First-principles data

hexagonal TaIr3Al2 (P63/mmc)
functional: PET-OMAD-S (machine-learned potential)
ΔH_f: -0.7 eV per atom

stannite Cu2CdSnTe4, under uniaxial strain of +1% in the [110] direction
functional: DFT-r2SCAN
average lateral strain: -0.298 %

cubic LuPd2Sb (Fm-3m)
functional: DFT-PBEsol
remark: doubtful: the cell is unstable against strain in DFT
single-crystal elastic constant C11: 114.8 GPa
single-crystal elastic constant C12: 134.9 GPa
single-crystal elastic constant C44: 51.31 GPa

monoclinic Ca4CoNi3Ga8 (Cm), constrained to the Ba4CoNi3Ga8 lattice
functional: DFT-r2SCAN
average nearest-neighbor distance: 2.690 Å
average distance from the Ca site to its first coordination shell: 3.537 Å

rocksalt nickelous oxide, +0.8% (001) biaxial strain
functional: rigid-ion Morse (force field)
remark: not the ground state; without LO-TO splitting
highest phonon wavenumber at q = 0 (without LO–TO splitting): 377 cm-1
expt.: NiO (Fm-3m): highest zone-centre phonon 399 cm⁻¹ (at room temperature, by infrared reflectivity, on a single crystal)

TaMoN2 (P-6m2)
functional: r2SCAN+D3(BJ)
calculated bandgap: 0.0 eV

Ca2ReO4 (I4/mmm), on the lattice of Ca2MnO4
functional: WC
density of states N(E) averaged over approximately E_F ± 0.2 eV: 0.226 states/eV per atom

tetragonal Ir4Hg3Si (I4/mmm)
functional: MS1
density of states N(E) averaged over approximately E_F ± 0.2 eV: 0.693 states/eV per atom

LaSH (P-6m2)
functional: RPA@r2SCAN
remark: doubtful: it includes the strain energy of another functional's geometry
ΔH_f: -1.8 eV per atom

cubic TaSb (P213)
functional: DFT-r2SCAN
volume: 20 A^3/atom

cubic NbWCo4 (F-43m)
functional: DFT-r2SCAN
density of states N(E) averaged over approximately E_F ± 0.2 eV: 0.904 states/eV per atom
spin polarization near E_F: 5.13 %
largest single-site spin moment (m_max): 1.709 Bohr magnetons

Ni8CuAu3 (P-6m2), at 3 GPa
functional: MACE-MPA-0 (machine-learned potential)
volume: 13 A^3/atom